At the AFQMC on the volume (with the RPA's size correction and r²SCAN's curve) level, sodium disilicate (space group Aem2, no. 39) shows a volume by AFQMC of 14.17 Å³ per atom and a bulk modulus by AFQMC of 52 GPa. Measurements on Na2Si2O5 (P21/c) find a volume of 13.64 Å³/atom (diffraction).